First-principles data

At the r²SCAN+D4 level, PtOF2 [No. 11] shows a heat of formation of -1.10 eV/atom.
At the hybrid DFT (HSE06) level, La2Te3 [No. 167] shows a theoretical smallest direct band-gap energy Eg,dir of 1.52 eV. In experiments on La2Te3 (I-43d), the band gap is 1.4 eV.
According to hybrid DFT (HSE06), Cu2MgAl2Te5 [No. 5] has a theoretical smallest direct band-gap energy Eg,dir of 2.23 eV.
At the DFT (r2SCAN) level, Cs3IO4 [No. 217] shows a heat of formation of -0.97 eV/atom.
According to r²SCAN+U, Y2CrO4 [I4/mmm] has a heat of formation of -3.30 eV/atom.
At the DFT (r2SCAN) level, black dioptase (CuSiO3) [R-3] shows a highest magnetic moment on any atom of 0.67 μ_B, a magnetization of 0.00 T and an energy of the lowest non-ferromagnetic order relative to the ferromagnetic state of -22 meV per magnetic atom.
According to RPBE against the same structure, cubic ZrPt3 (compare: structure) has a DFT-RPBE total energy minus that of the lower structure reported for this attempt of 12 meV per atom.
At the DFT (PBE) level, CrAu2 [No. 191] shows a heat of formation of 0.13 eV/atom.
According to DFT (PBE), Ta5ReOs4 [R-3m] (no spin) has a heat of formation of -0.26 eV/atom.
At the r²SCAN, harmonic level, Be2NbN3 [No. 9] shows a softest optical mode frequency at the Γ point (r2SCAN, negative for an unstable mode) of 115 cm⁻¹, a r2SCAN maximum zone-center phonon frequency without the nonanalytic correction of 851 cm⁻¹, a min. cell-doubling phonon freq. (r2SCAN, imaginary as negative) of 103 cm⁻¹, a phonon ω_min (r2SCAN, negative if imaginary, else 0) of 0 cm⁻¹, a highest r2SCAN phonon frequency of 998 cm⁻¹ and an average phonon frequency ⟨ω⟩ calculated with r2SCAN of 516 cm⁻¹.
At the DFT (r2SCAN) level, V3Ga [No. 225] shows a heat of formation of -0.28 eV/atom.
At the r²SCAN+rVV10 level, RbHgRhCl6 [No. 74] shows a volume per atom of 28.3 Å³/atom.
According to GW (G0W0@r²SCAN), Al(OH)F2 [No. 141] has a theoretical VBM–CBM gap of 10.38 eV.
At the DFT (r2SCAN) level, Co8Te [No. 139] shows a total magnetic moment per atom of 1.55 μB per atom.
At the r²SCAN+U level, Co3F8 [No. 2] shows a total magnetic moment per atom of 0.27 μB per atom.
At the hybrid DFT (HSE06) level, CsAcMo2O8 [No. 164] shows a heat of formation of -2.40 eV/atom.
According to the learned potential PET-OMATPES, at its own relaxed structure and not DFT's, Zr2VH5 [Imm2] has a MLIP-optimized volume of 8.94 Å³/atom, an energy of formation from structural optimisation using only a machine-learning force field of -0.459 eV/atom and an energy above the hull after geometry optimization with a machine-learning force field alone of 69 meV per atom.
According to DFT (r2SCAN), NiPd2Zn [No. 123] has a volume per atom of 13.4 Å³/atom.
At the HSEsol level, CuScSe2 [No. 156] shows a heat of formation of -1.34 eV/atom.
According to RPBE, rhombohedral LaGaO3 [No. 167] (compare: mixture) has a volume calculated with the RPBE functional of 12.51 Å³/atom and an E_form (GGA-RPBE) of -2.457 eV/atom. As measured, it has a volume of 11.91 Å³/atom (diffraction).
At the r²SCAN+U level, MnAl2O4 spinel shows a highest magnetic moment on any atom of 4.01 μ_B, a magnetization of 0.00 T and an energy of the lowest non-ferromagnetic order relative to the ferromagnetic state of -28 meV per magnetic atom. As measured, it has an ordered moment of 3.91 μB (cubic, for Mn, 4.2 K).
At the r²SCAN+U level, KTiTaO5 [P21/m] shows a total magnetic moment per atom of 0.00 μB per atom.
At the r²SCAN, on the structure from HSEsol level, CuPS [No. 9] shows an electronic contribution to the dielectric constant (r2SCAN) of 10.81.
According to r²SCAN+rVV10, Li2CrCl4 [No. 12] has a theoretical VBM–CBM gap of 1.06 eV.
At the r²SCAN+rVV10 level, Cs3Mo2Br9 [P63/mmc] shows a volume per atom of 32.8 Å³/atom. In experiments on it, the volume is 33.06 Å³/atom (diffraction).
At the r²SCAN+D4 level, PH3 [No. 62] shows a theoretical VBM–CBM gap of 4.57 eV.
At the DFT (r2SCAN) level, PrCuO2 [No. 166] shows a heat of formation of -2.42 eV/atom.
At the hybrid DFT (HSE06) level, MnP-type FeS shows an Eg (HSE06) of 0.99 eV. In the lab, FeS (hexagonal troilite, P-62c) shows a band gap of 0.04 eV.
According to DFT (r2SCAN), Mn2Be [No. 140] has a density ρ of 5.63 g cm⁻³, a formation energy with respect to competing phases of 63 meV per atom, an E_coh of 3.48 eV/atom and a density of states at the Fermi level of 0.34 per eV per atom.
According to r²SCAN linear response, Sc2VTe4 [Cm] has a linear-response magnon bandwidth W of 17 meV, a Weiss constant θ from linear-response Jij of -107 K and a spin-wave velocity vsw from linear-response theory of 9.7 km/s.
At the PBE linear response, Monte Carlo level, half-Heusler MnPdSb (transition: Curie) shows a TC from linear-response Jij of 769 K. Experimentally, it has a Curie temperature of 500 K.
According to DFT (r2SCAN), Fe8NiRh [P1] has a theoretical VBM–CBM gap of 0.00 eV.